DFT results

Task: estimate the HSE06 result for tetragonal Ba₂RuPbS₆ (space group P4/mmm, #123) (P = 3 GPa) (remark: doubtful).
Answer: DOS spin polarization near E_F -48.58 %

Task: estimate the TASK result for inverse Heusler Mn₂CoAl (under +1.8% shear between [110] and [001]).
Answer: total magnetic moment per atom 2.00 μ_B/atom
Experiment gives unstrained Mn2CoAl (F-43m) a saturation moment per atom of 0.5 μB (polycrystal, 5 K, SQUID magnetometry).

Task: estimate the LDA result for Rh7Ag (space group Fm-3m).
Answer: incompressibility 291 GPa

Task: estimate the rVV10 result for triclinic C₁₈H₁₄O₂Se₂ (space group P1̄, #2).
Answer: atomic volume 10.6 A^3/atom

Q: What does r2SCAN give for rhombohedral ordered ZnS₀.₆Se₀.₄ (space group R3m, #160) (-2.25% [0001] uniaxial strain)?
A: The atomic volume is 20.5 A^3/atom.

Task: estimate the r2SCAN result for rutile VO₂ (+1.5% axial strain along [110] at fixed cross-section).
Answer: average nearest-neighbor distance 1.917 Å, min. O–1NN distance 1.911 Å and longest center-to-vertex distance in the O coordination polyhedron 1.965 Å

Task: estimate the HSE06 result for Ca2Ta2O7 (space group Fd-3m) (-0.5% uniaxial strain along [110]).
Answer: computed energy band gap 3.76 eV

Q: What does r2SCAN give for trigonal Pr₂O₂S (space group P3̄m1, #164) (+1.5% biaxial strain parallel to (112̄0), zero out-of-plane strain)?
A: The largest local spin magnetic moment μ_spin is 1.837 Bohr magnetons.

Q: What does PBEsol give for trigonal CoNiCu (space group P3m1, #156)?
A: The a-axis lattice constant is 2.462 Å, the c-axis lattice parameter is 6.100 Å, the theoretical density is 9.393 g/cc and the average nearest-neighbor distance is 2.434 Å.

Q: What does r2SCAN give for tetragonal Ti₅Au (space group P4/mmm, #123) (remark: doubtful: it includes the strain energy of another functional's geometry)?
A: The ΔE_f is -0.14 eV atom⁻¹.

Task: estimate the HSE06 result for tetragonal CuIn₃Sb₂Se₂ (space group P4̄m2, #115) (remark: doubtful: it includes the strain energy of another functional's geometry).
Answer: ΔE_f -0.36 eV atom⁻¹

Q: What does LDA give for IrAl2 (space group Fm-3m)?
A: The DOS near E_F (about ±0.2 eV) is 0.406 states/eV per atom, the mean carrier speed at the Fermi energy is 8.632 10⁵ m/s, the isotropic shear modulus μ (Hill approximation) is 43.83 GPa, the Young's modulus E in the Hill approximation is 120.0 GPa, the elastic tensor component C11 is 208.6 GPa and the elastic tensor component C12 is 123.8 GPa.

Task: estimate the LDA result for hexagonal ordered Si₀.₅Sn₀.₅ (space group P6₃mc, #186) ((0001) in-plane biaxial strain of +3%).
Answer: energy relative to the unstrained structure 20.41 meV atom⁻¹ and mean in-plane stress (negative in compression) 3.894 GPa

Task: estimate the SevenNet-l3i5 (machine-learned potential) result for rhombohedral V₅Al₂C₃ (space group R3̄m, #166).
Answer: atomic volume 11.5 A^3/atom

Q: What does AM05 give for hexagonal ScP (space group P6₃/mmc, #194) (optimized from the NiAs prototype)?
A: The atomic volume is 18.8 A^3/atom.
Measurements on ScP (Fm-3m) find a volume of 18.74 Å³/atom (diffraction).

Task: estimate the r2SCAN result for monoclinic Co₂Cu₅Ni₅ (space group C2/m, #12) ((001) in-plane biaxial strain of -0.75%).
Answer: longest center-to-vertex distance in the Cu coordination polyhedron 2.577 Å and out-of-plane strain normal to (001) 0.960 %

Q: What does PBEsol give for epsilon-Fe (+3% [11̄00] uniaxial strain)?
A: The DOS near E_F (about ±0.2 eV) is 1.196 states/eV per atom, the mean carrier speed at the Fermi energy is 3.617 10⁵ m/s, the energy relative to the unstrained structure is 13.84 meV atom⁻¹ and the tension-positive uniaxial stress is 14.50 GPa.

Q: What does HSE06 give for orthorhombic Ba₃N (space group Cmme, #67)?
A: The ΔE_f is -0.19 eV atom⁻¹.

Q: What does mBEEF give for trigonal Pt₂Ti₃Si₄ (space group P3m1, #156)?
A: The ΔE_f is -0.47 eV atom⁻¹.

Q: What does r²SCAN+D3(BJ) give for trigonal BS (space group P3̄m1, #164)?
A: The isotropic shear modulus μ (Hill approximation) is 42.79 GPa, the Young's modulus E in the Hill approximation is 103.4 GPa, the elastic tensor component C11 is 317.0 GPa, the elastic tensor component C12 is 37.74 GPa and the elastic tensor component C13 is 8.23 GPa.

Task: estimate the LDA result for fcc Ar (space group Fm-3m) (+1.6% biaxial strain in the (111) plane, other dimensions held) (remark: doubtful).
Answer: directionally averaged hole effective mass (harmonic mean) 1.972 mₑ

Q: What does GAM give for MoWB4 (space group R-3m) (R-3m order with 14% unlike pairs)?
A: The atomic volume is 8.8 A^3/atom.

Q: What does r²SCAN+D3(BJ) give for Nb2CSe2 (space group R-3m)?
A: The atomic volume is 17.3 A^3/atom.

Q: What does PET-MAD-S 1.6 (machine-learned potential) give for Sr4SeTe3 (space group Cmmm) (on the lattice of Ca4SeTe3)?
A: The incompressibility is 64 GPa.